First-principles data

In the lab, Mn2CoAl (F-43m) shows a saturation moment per atom of 0.4825 μB (polycrystal, spontaneous magnetisation from isotherms at 2 K up to 10 T). Calculations on tetragonal Mn2CoAl (P4mm, no. 99) with mTASK yield a net spin moment of 2.20 μ_B/atom.